{"compound": "Co₃Ag₂Cu", "space_group": "No. 12", "method": "vdW-DF-cx", "net magnetization [μB/atom]": 0.82}
{"compound": "TlNiAlF₆", "space_group": "No. 149", "system": "+3.6% biaxial strain in the (0001) plane, other dimensions held", "method": "mTASK", "net magnetization [μB/atom]": 0.22}
{"compound": "IrCo₄Ni₂", "space_group": "No. 160", "system": "-2% biaxial strain in the (0001) plane", "method": "PET-OMat-S (machine-learned potential)", "E(ε) − E(0) [meV per atom]": 14.47, "⟨σ_∥⟩ (tension positive) [GPa]": -10.34}
{"compound": "chalcopyrite lithium indium telluride", "method": "PET-OMAD-S+D3(BJ) (machine-learned potential)", "bulk modulus B_0 [GPa]": 29}
{"compound": "UMn₂Ge₂", "space_group": "No. 139", "system": "+3.6% biaxial strain in the (001) plane, other dimensions held", "method": "r²SCAN", "theoretical band-gap energy [eV]": 0.00, "measured": "unstrained UMn2Ge2 (I4/mmm): band gap 0 eV (a metal, no gap)"}
{"compound": "lanthanum fluoride", "space_group": "No. 194", "system": "+1% uniaxial strain along [0001]", "method": "QSGW", "strong-absorption edge at α = 10 × 10⁴ cm⁻¹ [eV]": 13.07, "optical reflectance for 589 nm light [%]": 4.367, "n at 589 nm": 1.528, "absorption index k at 589 nm": 0.000, "n at 193 nm": 1.579, "absorption index k at 193 nm": 0.000, "measured": "unstrained LaF3 (P-3c1): refractive index 1.639 (single crystal, at 325 nm, 300 K)"}
{"compound": "Au9ZnGa2", "space_group": "P4/mmm", "method": "PET-OMat-S (machine-learned potential)", "formation enthalpy [eV per atom]": -0.10}
{"compound": "Co₈Sn", "space_group": "No. 139", "system": "spins ferromagnetic", "method": "r²SCAN", "formation enthalpy [eV per atom]": 0.06}
{"compound": "B8 aluminum arsenide", "system": "+1% biaxial strain in the (0001) plane", "method": "r²SCAN", "strain perpendicular to the (0001) plane [%]": -0.548}
{"compound": "In2B2As3Sb", "space_group": "Fmm2", "system": "at 1 GPa", "method": "OFR2", "D(E) averaged from about 0.2 eV below to about 0.2 eV above E_F [states/eV per atom]": 0.055}
{"compound": "PtPd₂Cu", "space_group": "No. 123", "method": "r²SCAN", "bulk modulus B_0 [GPa]": 200}
{"compound": "WIrNi4", "space_group": "F-43m", "system": "-1.5% biaxial strain in the (001) plane", "method": "HSE", "theoretical band-gap energy [eV]": 0.00}
{"compound": "TiRu2MoN4", "space_group": "P-3m1", "system": "at 3 GPa", "method": "mBEEF", "D(E) averaged from about 0.2 eV below to about 0.2 eV above E_F [states/eV per atom]": 0.859}
{"compound": "LiHfIrGe", "space_group": "No. 216", "method": "DFT-LDA", "Poisson's ratio (Voigt–Reuss–Hill average)": 0.305, "aggregate compressional wave velocity V_P [km s⁻¹]": 4.701, "v_t (polycrystal) [km s⁻¹]": 2.488, "elastic Debye temperature θ_D [K]": 339.3}
{"compound": "V5Pd", "space_group": "P4/mmm", "system": "+1.6% biaxial strain in the (001) plane", "method": "r²SCAN", "strain perpendicular to the (001) plane [%]": -1.526}
{"compound": "SrPbCu₂As₂", "space_group": "No. 164", "system": "on the lattice of SrCaCu2As2", "method": "r²SCAN", "D(E) averaged from about 0.2 eV below to about 0.2 eV above E_F [states/eV per atom]": 0.124}
{"compound": "V₂RuPt₃Si₄", "space_group": "No. 115", "system": "at 15 GPa", "method": "r²SCAN", "net magnetization [μB/atom]": 0.30}
{"compound": "SnGeSi3", "space_group": "Imm2", "method": "GGA-PBEsol", "remark": "doubtful: the gap is so narrow that the bands may be inverted", "directionally averaged hole effective mass (harmonic mean) [m0]": 0.140}
{"compound": "TlSeO₂F", "space_group": "No. 11", "method": "GGA-PBEsol", "formation enthalpy [eV per atom]": -1.11}
{"compound": "Ge4Se3Te", "system": "sheet", "method": "GGA-PBEsol", "a [Å]": 4.002, "lattice constant b [Å]": 8.204, "mean nearest-neighbour (NN) spacing [Å]": 2.549, "geometric thickness (center to center of the outermost atoms) [Å]": 2.912}
{"compound": "MgCu₂SiS₄", "space_group": "No. 31", "system": "+1.5% biaxial strain in the (100) plane", "method": "GGA-PBEsol", "volume [Å³/atom]": 18.6, "measured": "unstrained MgCu2SiS4 (Pmn21): volume 18.83 Å³/atom (293 K, diffraction)"}
{"compound": "hcp lanthanum", "method": "HSE12s", "D(E) averaged from about 0.2 eV below to about 0.2 eV above E_F [states/eV per atom]": 1.646, "Fermi-surface average of v_F [10⁵ m/s]": 3.015, "Voigt–Reuss–Hill shear modulus [GPa]": 12.30, "polycrystalline Young's modulus (Hill) [GPa]": 31.83, "second-order elastic constant C11 [GPa]": 43.29, "second-order elastic constant C12 [GPa]": 13.86, "measured": "La (dhcp, P63/mmc): shear modulus 14.9 GPa, Young's modulus 38 GPa"}
{"compound": "Ti₄W₅", "space_group": "No. 164", "system": "+2% biaxial strain in the (10-10) plane", "method": "HSE03", "volume [Å³/atom]": 16.3}
{"compound": "BeCd₃Se₂Te₂", "space_group": "No. 25", "method": "HSE", "theoretical E_g^dir [eV]": 1.528, "median energy of optical excitations [eV]": 5.549}